Simulation summary

Calculations on chalcopyrite AgGaSe2 in I-42d (temperature: 300) with Boltzmann equation in PET-MAD, on a structure that the potential relaxed and DFT didn't yield a Tr(κL)/3 at 300 K (BTE, ML interatomic potential) of 0.92 W/(m·K), a highest principal lattice thermal conductivity at 300 K from the Peierls–Boltzmann equation with a machine-learned force field of 0.95 W/(m·K), a lattice thermal conductivity along the least conductive direction at 300 K (BTE, machine-learned potential) of 0.85 W/(m·K), a κL,max/κL,min at 300 K (MLIP, BTE) of 1.12, a κL,avg (300 K, isotopically pure, BTE, MLIP) of 0.92 W/(m·K) and an average phonon broadening relative to mode frequency at 300 K from the BTE with a machine-learning force field of 4.4 %. Experiment gives it a thermal conductivity of 1.1 W/(m K) (295 K, earlier value).
Calculations on CdF2 in P42/mnm (temperature: 300) with Boltzmann equation in PET-MAD (on a structure that the potential relaxed and DFT didn't) yield a Tr(κL)/3 at 300 K (BTE, ML interatomic potential) of 2.87 W/(m·K). Experiment gives CdF2 (Fm-3m) a thermal conductivity of 4.4 W/(m K) (300 K, steady-state longitudinal heat flow).